At the EAM (force field) level, Co5Pd4Ni (P3m1, trigonal) shows a volume per atom of 12.8 Å³/atom.
According to PET-OMat-S (machine-learned potential), NbAs2 (C2/m) (+1.2% biaxial strain in the (001) plane) has a volume per atom of 18.9 Å³/atom. Measurements on unstrained NbAs2 (C2/m) find a volume of 18.01 Å³/atom (295 K, diffraction).
At the r²SCAN level, TiSiO4 (F-43m) shows a volume per atom of 20.5 Å³/atom.
According to PBEsol, Ti8CoIr (P21/m) has a volume per atom of 15.1 Å³/atom.
At the CHGNet 0.3.0+D3(BJ) (machine-learned potential) level, YAuO2 (P6_3/mmc, hexagonal) (+0.5% equibiaxial strain in (0001)) shows a volume per atom of 16.6 Å³/atom.
At the PBEsol level, In5N2P2Sb (R3m) shows a volume per atom of 22.6 Å³/atom.
At the rev-vdW-DF2 level, CO (Fm-3m) shows a volume per atom of 7.8 Å³/atom.
According to SevenNet-l3i5 (machine-learned potential), Mg6ZnGa2 (P-62m) has a volume per atom of 20.0 Å³/atom.